DFT results

rev-vdW-DF2 gives a sheet of rhombohedral CrCl3 [R-3] (2 layers) a cleavage energy of 0.23 J/m². LDA predicts that trigonal Ta$_2$AgCu$_3$ [#156] has a DOS near E$_F$ (about ±0.4 eV) of 0.576 states/eV per atom. r²SCAN predicts that a neutral nitrogen vacancy defect (Vac$_{\mathrm{N}}$) (site 2 of 2) in orthorhombic ScAlN$_2$ [#33] (32-atom cell, chemical potentials of the pure elements) has a formation energy E$_f$ of 5.17 eV. PET-OMat-S (machine-learned potential) gives the (110) surface of rock-salt BaS [Fm-3m] (11.2 Å film) a surface formation energy of 0.66 J/m². r²SCAN+SOC gives LaSH [P4/nmm] a hole effective mass (harmonic mean over directions) of 0.503 m₀. optB86b-vdW predicts that Bi substituting for Pb in PbSiGe2 [Pmn21] (12.5% Bi) has a DOS near E$_F$ (about ±0.4 eV) of 0.195 states/eV per atom. GGA-PBEsol gives monoclinic InAl [#6] a formation enthalpy of 0.13 eV atom⁻¹. GGA-PBEsol predicts that the (101) surface of tetragonal gadolinium oxyselenide [#139] (film thickness 7.3 Å) has an E$_{vac}$ − E$_{VBM}$ of 4.34 eV. GGA-PBEsol gives hexagonal strontium manganite [#194] (remark: not the ground state) a calculated density of 5.200 g/cm³, a mean nearest-neighbor separation of 2.055 Å, an a of 5.402 Å, a lattice parameter c of 4.816 Å and an average bond length from Sr to its 12 closest atoms of 2.813 Å. HSE06+D3(BJ) gives the (11-20) surface of AgGaSbCl [R3m] (6.5 Å film) an E$_{vac}$ − E$_{VBM}$ of 5.74 eV. rSCAN gives the (0001) surface of hexagonal-diamond germanium [#194] (slab thickness 6.7 Å, H-passivated) an E$_{vac}$ − E$_{VBM}$ of 4.75 eV. PBE+D3(BJ) predicts that the (110) surface of CsK3 [P4/mmm] (15.1 Å film) has a computed E$_{gap}$ of 0.00 eV. r²SCAN+D3(BJ)+SOC gives ε-Ag$_3$Sn a DOS near E$_F$ (about ±0.2 eV) of 0.260 states/eV per atom. LDA gives trigonal zirconium ditelluride [#164] a V/N of 28.5 Å³/atom. LDA gives neutral antisite gallium on the chromium sublattice (Ga$_{\mathrm{Cr}}$) in rhombohedral CrGaO$_3$ [#161] (40-atom cell, chemical potentials of the pure elements) (remark: doubtful: it includes the strain energy of another functional's geometry) a formation energy E$_f$ of 0.24 eV. GGA-PBE predicts that Cl substituting for O (site 3 of 3) in KLaTi2O6 [P4/mmm] (8.33% Cl) (remark: doubtful: the moment doesn't fit the electron count, so bands are partly filled on this k-mesh) has a net spin magnetisation per cell of 0.750 μB and a highest spin moment of any atom of 0.145 μB. AM05 predicts that tetragonal Li$_2$ClF [#123] (remark: doubtful: it includes the strain energy of another functional's geometry) has a mixing energy relative to LiF and LiCl in the Fm-3m structure of 166.8 meV/atom. GGA-PBE gives the (110) surface of alpha-tungsten disilicide (film thickness 9.1 Å) a DOS near E$_F$ (about ±0.2 eV) of 0.504 states/eV per atom. r²SCAN+rVV10+SOC predicts that trigonal In$_3$PSb$_2$ [#156] (remark: doubtful) has a DOS near E$_F$ (about ±0.4 eV) of 0.044 states/eV per atom. GGA-PBEsol predicts that rhombohedral CoCuSi$_4$ [#166] has a V/N of 13.4 Å³/atom. PBE+D3(BJ) predicts that a silicon-on-aluminum substitution (Si$_{\mathrm{Al}}$) (site 2 of 2) in trigonal Ga$_6$Al$_2$TeSe$_7$ [#156] (Si doping level: 25%) has a computed gap between the highest occupied and lowest unoccupied levels of 0.000 eV. GGA-PBEsol predicts that Ga2AlAs2Sb [P3m1] (remark: doubtful: it includes the strain energy of another functional's geometry) has a formation enthalpy of -0.25 eV atom⁻¹. LDA gives the (110) surface of cubic hafnium silicate [#216] (film thickness 8.8 Å) a CBM depth below vacuum of 5.51 eV. GGA-PBEsol gives CsCl-type CoFe a V/N of 11.0 Å³/atom. Measurements on it find a volume of 11.66 Å³/atom (diffraction).